compound & space group & system & measured & theory & remark & result \\
\hline
Fe7InN2 & Fm-3m, #225 & - & - & PBEsol & - & volume 10.6 Å^3/atom \\
LaPt2Zn2 & I4/mmm, #139 & - & - & MACE-MPA-0 (machine-learned potential) & without LO-TO splitting & highest phonon wavenumber at q = 0 (without LO–TO splitting) 163 cm⁻¹ \\
CrHfF6 & I4/mmm & at 9 GPa & - & SevenNet-0 (machine-learned potential) & doubtful & volume 16.0 Å^3/atom \\
Bi3O & P6_3/mcm, #193 & - & - & SevenNet-0 (machine-learned potential) & - & heat of formation -0.13 eV atom⁻¹ \\
Y3CoAg2 & P4/mmm, #123 & - & - & r²SCAN+rVV10 & doubtful: it includes the strain energy of another functional's geometry & heat of formation -0.28 eV atom⁻¹ \\
SrAl2SnO6 & P-3m1, #164 & - & - & MACE-MPA-0+D3(BJ) (machine-learned potential) & - & wavenumber of the lowest-lying optical phonon at the Brillouin zone centre (negative if imaginary) 89.94 cm⁻¹ \\
Ti2Pt3Rh3 & R-3m, #166 & - & - & RPA@r²SCAN & - & heat of formation -0.81 eV atom⁻¹ \\
CsYHgSe3 & Cmcm, #63 & - & band gap 2.54 eV (single crystal, (001) face, single-crystal optical absorption) & M08-HX & - & calculated band gap 4.61 eV \\
tetragonal strontium stannate & - & -3.6% uniaxial strain along [110] & - & PBEsol & - & strong-absorption onset (α = 10 μm⁻¹) 3.479 eV; reflectance R at λ = 589 nm 14.76 %; 589 nm refractive index 2.248; optical constant k at λ = 589 nm 0.005; 193 nm refractive index 2.528; optical constant k at λ = 193 nm 0.771 \\
C18H10Cl2N2O4 & P21/c & - & volume 10.73 Å³/atom (305 K, diffraction) & r²SCAN+D3(BJ) & - & volume 10.0 Å^3/atom \\
thiophosphoryl trifluoride & Pmn2_1, #31 & at 2 GPa & - & HSE06+BSE & - & ground-state direct-exciton binding energy 2.167 eV; optical gap (lowest bright exciton) 4.139 eV; RI at 589 nm (incl. excitons) 1.670 \\
Cu2MgSnS2Se2 & C2, #5 & - & - & M06-HF & - & calculated minimum direct energy gap 6.565 eV \\
BaCr2O5 & Pmmn, #59 & +4.5% uniaxial strain along [001] & - & AK13 & - & magnetization M 0.00 μB/atom \\
BaSrLuFeO6 & F-43m, #216 & - & - & TM & - & volume 13.1 Å^3/atom \\
Ca2SnPbAsP & P4mm, #99 & +2% biaxial strain in the (001) plane & - & HISS & - & density of states within about 0.2 eV of the Fermi energy 0.206 states/eV per atom; ΔE vs. the undeformed cell 8.013 meV/atom; average in-plane normal stress (+ tensile, − compressive) 2.229 GPa \\
Co3Ga2In2 & R-3m, #166 & +0.75% biaxial strain in the (10-10) plane & - & r²SCAN & - & volume 14.9 Å^3/atom \\
FeAl & Pm-3m & - & band gap 0 eV (metallic, no gap) & HISS & - & calculated band gap 0.00 eV \\
ZrTi3O8 & Pm & +1.2% uniaxial strain along [010] & - & WC & - & m_e* 3.43 m_e \\
Ti2PdNi3Al2 & P3m1, #156 & -2% uniaxial strain along [1-100] & - & PET-OMAD-S (machine-learned potential) & - & ΔE vs. the undeformed cell 3.164 meV/atom; uniaxial stress σ (positive in tension) -3.772 GPa \\
LuSiO & R-3m, #166 & +2.25% shear strain between [11-20] and [1-100] & - & HSE06 & - & calculated band gap 1.17 eV \\
Na2AlBSe4 & I-4 & - & - & HSE06 & - & volume 23.0 Å^3/atom \\
SrMgCr2O8 & I-4m2, #119 & - & - & HSE06 & - & calculated band gap 3.85 eV \\
YScSe2O6F2 & Pm, #6 & -0.8% biaxial strain in the (010) plane & - & r²SCAN & - & unit-cell parameter a 4.219 Å; unit-cell parameter b 6.861 Å; c-axis lattice parameter 6.376 Å; mass density 3.845 g/cc; average nearest-neighbor distance ⟨d_NN⟩ 1.837 Å; min. Y–1NN distance 2.120 Å \\
RuIrNi4Si6 & Pmm2, #25 & - & - & r²SCAN & - & Debye characteristic temperature from elastic data 521.7 K \\
Mo4Au & Fmmm & - & - & r²SCAN & - & volume 16.0 Å^3/atom \\
Y3CuO6 & P-1, #2 & - & - & r²SCAN & doubtful & hole effective mass m_h* harmonically averaged over directions 1.409 m_e \\
Zr3Ge4 & Cmcm & - & - & PBEsol & - & volume 18.3 Å^3/atom \\
MoCu3 & Pm-3n, #223 & - & - & r²SCAN & - & volume 13.4 Å^3/atom \\
Ti2Cr2N3 & I4/mmm, #139 & - & - & r²SCAN & - & volume 9.7 Å^3/atom \\
Mg4HgS2Te3 & Cm & on the lattice of Cd4HgS2Te3 & - & HSE06 & - & average nearest-neighbor distance ⟨d_NN⟩ 2.621 Å; average Mg-site bond length (4 nearest neighbors) 2.722 Å \\
carbon dioxide & C2/m, #12 & - & CO2 (Pa-3): volume 14.82 Å³/atom (150 K, diffraction) & HSE06 & - & volume 10.1 Å^3/atom \\
Co5Ni4 & I4/mmm, #139 & - & - & PBEsol & - & heat of formation 0.00 eV atom⁻¹ \\